Compound, Symmetry, Case, experiment, Method, Remark, Result
AgHg2GaSe2S2, Fmm2, -, -, DFT-LDA, -, ΔE_f -0.37 eV per atom
GaMo₂, I4/mmm, -, -, DFT (PBEsol), -, elastic stiffness coefficient c13 156.7 GPa; elastic stiffness coefficient c33 317.9 GPa; elastic stiffness coefficient c44 86.00 GPa; direction-averaged Drude plasma frequency 4.909 eV; in-plane Drude plasma frequency 4.668 eV; c-axis Drude plasma frequency 5.357 eV
IrLuSi₃, I4mm, -, -, rev-vdW-DF2, without LO-TO splitting, highest-frequency Γ mode without LO–TO splitting 436 cm-1
AlIn₃P₄, Pmm2, -, "AlIn3P4 (alloy, P63mc): band gap 2.05 eV (nanostructure, 300 K, cathodoluminescence)", GW (G0W0@HSE06), -, calculated energy band gap 2.00 eV
MnCa₂N₂, C2/m, -, -, r2SCAN meta-GGA, -, wavenumber of the lowest-lying optical phonon at the Brillouin zone centre (negative if imaginary) 129.3 cm-1
ZnCd₂MgSe₄, R3m, -, -, r2SCAN meta-GGA, -, hole conductivity effective mass (directional harmonic mean) 0.355 m_e
In₂Al₂V₂Hf, Imm2, -, -, DFT-LDA, -, N(E) within ~0.4 eV of E_F 0.625 states/eV per atom
Ga₂NiHf₆, P-62m, -, -, HSE12s, -, calculated energy band gap 0.00 eV
SnHgNa₂SSe₃, Cm, -, -, PET-MAD-S 1.6 (machine-learned potential), -, volume per atom 29.8 A^3/atom
CrTiNa₂S₄, P2/m, lattice fixed to that of Na₂TiCrSe₄, -, r2SCAN meta-GGA, -, wavenumber of the lowest-lying optical phonon at the Brillouin zone centre (negative if imaginary) 88.92 cm-1
Ag₂Cd₂Ca, I4/mmm, -, -, WC, -, N(E) within ~0.2 eV of E_F 0.458 states/eV per atom
dihafnium nitride, I4₁/amd, -, -, DFT-LDA, doubtful: it includes the strain energy of another functional's geometry, ΔE_f -1.52 eV per atom
TiCaB₄, P6/mmm, -, -, r2SCAN meta-GGA, -, calculated density 3.568 g/cm³; mean nearest-neighbour distance 2.051 Å; a-axis lattice constant 3.107 Å; length of lattice vector c 7.304 Å; ⟨d⟩ from the Ti site to its 12 NNs 2.383 Å
Cs₂LaKI₆, R3, lattice fixed to that of KLaTl₂I₆, -, r²SCANh, -, calculated direct band gap 4.724 eV
InCuNiTi, F-43m, -, -, SCAN+rVV10, -, N(E) within ~0.2 eV of E_F 0.459 states/eV per atom; average band velocity magnitude at E_F 3.475 10⁵ m/s
Ca₅S₄Se, C2/m, -, -, HSE06 hybrid DFT, doubtful, electron band mass 0.40 m_e
SnCuLa, F-43m, -, -, r2SCAN meta-GGA, -, Poisson's ratio from the Hill-averaged bulk and shear moduli 0.284; isotropic aggregate V_P 4.088 km/s; v_t (polycrystal) 2.244 km/s; θ_D^el 253.3 K
CuNaS, P6₃/mmc, -, -, DFT (PBEsol), -, K_0 52 GPa
Cd₄SeO₃, P-43m, -, -, PET-OMat-S (machine-learned potential), -, volume per atom 19.7 A^3/atom
Ga₂InCu₃Te₆, Cm, -, -, r2SCAN meta-GGA, -, isotropic aggregate V_P 3.656 km/s; v_t (polycrystal) 1.901 km/s; θ_D^el 207.5 K
epsilon-SnCu₃, Pmmn, -, -, r2SCAN meta-GGA, without LO-TO splitting, highest-frequency Γ mode without LO–TO splitting 220 cm-1
Cu₂Mg₃Se₅, R-3m, -, -, MACE-MPA-0 (machine-learned potential), -, K_0 67 GPa
CuSr₂O₂F, R-3m, -, -, HSE06 hybrid DFT, -, calculated energy band gap 3.76 eV
InZnAgMn, P4mm, "uniaxial strain ∥ [110]: -2.25%, transverse dimensions constant", -, DFT-LDA, -, average band velocity magnitude at E_F 4.684 10⁵ m/s; highest spin moment of any atom 3.502 μ_B